First-principles data

With DFT (PBEsol), we obtain for Nb7 Ta1 (Immm) a volume of 17.5 Å³ per atom.

Calculations on VCu7 (Fm-3m) with MACE-MPA-0 (machine-learned potential) yield a volume of 12.6 Å³ per atom.

Calculations on TiAuTl2 (P4/mmm) with LAK yield a volume of 22.4 Å³ per atom.

Calculations on Mg1 Zn2 (C2/c) with WC yield a volume of 15.7 Å³ per atom. Experiment gives Mg1 Zn2 (P63/mmc) a volume of 16.23 Å³/atom (diffraction).

With PET-OMat-S (machine-learned potential), we obtain for Cd4 S3 Se1 (Pmc21) a volume of 27.1 Å³ per atom.

Calculations on Ga3 Ir2 Mg2 (C2/m) (-1.2% biaxial strain in the (001) plane) with DFT (r2SCAN) yield a volume of 16.7 Å³ per atom.

With DFT (r2SCAN), we obtain for As2 Ni1 Pd1 Y2 (Pmc21) (-0.8% uniaxial strain along [010]) a volume of 19.1 Å³ per atom.

With vdW-DF-cx, we obtain for Al3 As2 Se1 (P-3m1) a volume of 19.1 Å³ per atom.

Calculations on Al5 Ga3 N7 P1 (P3m1) with DFT (r2SCAN) yield a volume of 11.7 Å³ per atom.

With PET-OMAD-S+D3(BJ) (machine-learned potential), we obtain for Ge1 I3 (R-3) (-1.5% biaxial strain in the (10-10) plane) a volume of 35.9 Å³ per atom.

With DFT (PBEsol), we obtain for alpha-CaF2 (+1% uniaxial strain along [111]) a volume of 13.3 Å³ per atom. Experiment gives unstrained CaF2 (Fm-3m) a volume of 13.50 Å³/atom (100 K, diffraction).

With DFT (PBEsol), we obtain for ScTi4Tl5 (P4/mmm) a volume of 19.7 Å³ per atom.

With PET-OMAD-S (machine-learned potential), we obtain for TaMo15 (Pm-3m) a volume of 15.5 Å³ per atom.

With MACE-MPA-0 (machine-learned potential), we obtain for Cr1 F6 Hf1 (R-3) a volume of 17.6 Å³ per atom.

Calculations on Cl2 I1 Li1 (P63/mmc) with DFT (r2SCAN) yield a volume of 27.0 Å³ per atom.

Calculations on C2 Ge7 Sn1 (I-4m2) (-0.75% uniaxial strain along [100]) with DFT (PBEsol) yield a volume of 18.9 Å³ per atom.

With rev-vdW-DF2, we obtain for C4 Ge3 Si1 (P-6m2) (+2% uniaxial strain along [11-20]) a volume of 15.4 Å³ per atom.

With DFT (r2SCAN), we obtain for α-MoB2 (P6/mmm) a volume of 8.8 Å³ per atom. Experimentally, it has a volume of 8.14 Å³/atom (diffraction).

With r2SCAN+D3(BJ), we obtain for Si2H4O2SSe (Pc) (at 2 GPa) a volume of 12.7 Å³ per atom.

Calculations on cubic CaSiO3 perovskite (Pm-3m) with WC yield a volume of 9.2 Å³ per atom. As measured, CaSiO3 (P-1) has a volume of 13.26 Å³/atom (diffraction).

With DFT (PBEsol), we obtain for Ti2TaMoC3 (P1) a volume of 11.5 Å³ per atom.

Calculations on Na3 Nb1 O8 (I-42m) with vdW-DF3-opt2 yield a volume of 12.3 Å³ per atom.

Calculations on Mo1 O3 (Cc) with DFT (PBEsol) yield a volume of 13.9 Å³ per atom. Measurements on Mo1 O3 (Pnma) find a volume of 12.68 Å³/atom (diffraction).

With rMS-RPBEl, we obtain for L12 TiPt3 (Pm-3m) a volume of 14.9 Å³ per atom. Measurements on it find a volume of 14.80 Å³/atom (diffraction).

With SevenNet-l3i5 (machine-learned potential), we obtain for Cu5 Si1 (C2/m) a volume of 11.9 Å³ per atom.

With DFT (r2SCAN), we obtain for Ga5 Ir1 Ti1 (P4/mmm) a volume of 16.2 Å³ per atom.

Calculations on Co2 In1 Zr1 (Fm-3m) with OFR2 yield a volume of 14.9 Å³ per atom.

Calculations on chalcostibite CuSbS2 (at 3 GPa) with MACE-MPA-0 (machine-learned potential) yield a volume of 20.3 Å³ per atom. In experiments on CuSbS2 (Pnma) at ambient pressure, the volume is 20.69 Å³/atom (diffraction).

With MACE-MPA-0 (machine-learned potential), we obtain for Ga5 In1 P2 Sb4 (P3m1) (at 2 GPa) a volume of 26.9 Å³ per atom.

Calculations on Fe1 Ni2 Pd3 (Cmmm) with DFT (r2SCAN) yield a volume of 13.1 Å³ per atom.

Calculations on Ba3 O7 V2 (I4/mmm) (spins alternating (100) planes) with DFT (PBEsol) yield a volume of 13.3 Å³ per atom.

Calculations on Al4 As1 Bi5 Ga2 (P3m1) (+2% biaxial strain in the (11-20) plane) with DFT (r2SCAN) yield a volume of 31.4 Å³ per atom.